Task: estimate the r2SCAN result for Cr2UWO8 in P2, no. 3 (remark: the magnetic order is undecided).
Answer: maximum on-site magnetic moment 2.43 μB, J_s 0.69 T and magnetic energy difference ΔE = E_other − E_FM (lowest-energy other order) 1 meV per magnetic atom

Q: What does HSE06 give for CaMnO2 in I4_1/amd, no. 141?
A: The maximum on-site magnetic moment is 4.20 μB, the J_s is 0.00 T and the magnetic energy difference ΔE = E_other − E_FM (lowest-energy other order) is -35 meV per magnetic atom.

Q: What does r2SCAN+U+rVV10 give for MnMoTeBr3 in Pm, no. 6?
A: The maximum on-site magnetic moment is 4.57 μB, the J_s is 0.00 T and the magnetic energy difference ΔE = E_other − E_FM (lowest-energy other order) is -0.9 meV per magnetic atom.

Q: What does r2SCAN give for SrMn2Sb2 in I4_1md, no. 109?
A: The maximum on-site magnetic moment is 4.16 μB, the J_s is 0.00 T and the magnetic energy difference ΔE = E_other − E_FM (lowest-energy other order) is -308.8 meV per magnetic atom.

Task: estimate the r2SCAN+rVV10 result for InVCl3 in P6_3/mmc, no. 194.
Answer: maximum on-site magnetic moment 2.35 μB, J_s 0.00 T and magnetic energy difference ΔE = E_other − E_FM (lowest-energy other order) -167 meV per magnetic atom

Task: estimate the r2SCAN+U result for KPdCrF6 in P4/nmm, no. 129 (remark: the magnetic order is undecided).
Answer: maximum on-site magnetic moment 2.43 μB, J_s 0.43 T and magnetic energy difference ΔE = E_other − E_FM (lowest-energy other order) 0.0 meV per magnetic atom

When BaCoO3 (P63/mmc) is measured, the ordered moment is 0.53 μB (hexagonal, chains of face-sharing CoO6 octahedra, for Co, neutron powder diffraction).
Task: estimate the r2SCAN result for hexagonal barium cobaltite (remark: the magnetic order is undecided).
Answer: maximum on-site magnetic moment 0.77 μB, J_s 0.18 T, magnitude of the spin polarisation P at the Fermi energy 100 % and magnetic energy difference ΔE = E_other − E_FM (lowest-energy other order) 2 meV per magnetic atom

Q: What does r2SCAN give for HfTaCo4 in F-43m, no. 216?
A: The maximum on-site magnetic moment is 1.40 μB, the J_s is 0.71 T and the magnitude of the spin polarisation P at the Fermi energy is 43 %.

Q: What does r2SCAN+U give for Ca3Cu2Mn3O12 in P1, no. 1 (remark: the magnetic order is undecided)?
A: The maximum on-site magnetic moment is 2.64 μB, the J_s is 0.25 T and the magnetic energy difference ΔE = E_other − E_FM (lowest-energy other order) is -31 meV per magnetic atom.

Q: What does r2SCAN give for K5Cu4O9 in Immm, no. 71?
A: The maximum on-site magnetic moment is 0.92 μB, the J_s is 0.00 T and the magnetic energy difference ΔE = E_other − E_FM (lowest-energy other order) is -1 meV per magnetic atom.

Task: estimate the r2SCAN+U result for V5F12 in C2/m (remark: the magnetic order is undecided).
Answer: maximum on-site magnetic moment 2.15 μB, J_s 0.70 T and magnetic energy difference ΔE = E_other − E_FM (lowest-energy other order) 1 meV per magnetic atom

Q: What does r2SCAN+U give for NaFe(SO4)2 in C2/m?
A: The maximum on-site magnetic moment is 4.03 μB, the J_s is 0.00 T and the magnetic energy difference ΔE = E_other − E_FM (lowest-energy other order) is -10 meV per magnetic atom.

Q: What does r2SCAN+U give for Na2Mn2Cl3F3 in R32, no. 155?
A: The maximum on-site magnetic moment is 4.26 μB, the J_s is 0.00 T and the magnetic energy difference ΔE = E_other − E_FM (lowest-energy other order) is -23 meV per magnetic atom.

Task: estimate the HSE06 result for LaEuFe2O6 in Pmn21.
Answer: maximum on-site magnetic moment 5.89 μB, J_s 0.59 T and magnetic energy difference ΔE = E_other − E_FM (lowest-energy other order) -140 meV per magnetic atom

Q: What does r2SCAN give for PbTc2O6 in P4/mmm, no. 123?
A: The maximum on-site magnetic moment is 0.58 μB, the J_s is 0.00 T, the magnitude of the spin polarisation P at the Fermi energy is 0.0 % and the magnetic energy difference ΔE = E_other − E_FM (lowest-energy other order) is -26 meV per magnetic atom.

In experiments on MnNi3 (Pm-3m), the ordered moment is 3.2 μB (for Mn, ordered alloy) and the saturation magnetisation is 1.13 T (aged for maximum atomic ordering, approximate value).
Task: estimate the r2SCAN result for MnNi3 in P6_3/mmc, no. 194.
Answer: maximum on-site magnetic moment 3.52 μB, J_s 1.43 T, magnitude of the spin polarisation P at the Fermi energy 43 % and magnetic energy difference ΔE = E_other − E_FM (lowest-energy other order) 87 meV per magnetic atom